Calculated properties

L10 PdPt, m/n superlattice, m = 1, n = 1
functional: DFT-PBEsol
directionally averaged bare plasma frequency: 7.789 eV
Drude plasma frequency for light polarized in the basal plane: 7.927 eV
intraband plasma frequency ωp (E ∥ c): 7.505 eV
mean ρ0 × λ over crystal directions: 4.087 10⁻¹⁶ Ω m²
in-plane ρλ product: 3.990 10⁻¹⁶ Ω m²
ρ0 × λ (∥ c): 4.294 10⁻¹⁶ Ω m²

face-centered cubic Pb
functional: SCAN
directionally averaged bare plasma frequency: 9.413 eV
mean ρ0 × λ over crystal directions: 8.231 10⁻¹⁶ Ω m²
experimental value: plasma energy 7.36 eV (from a Drude fit to permittivity)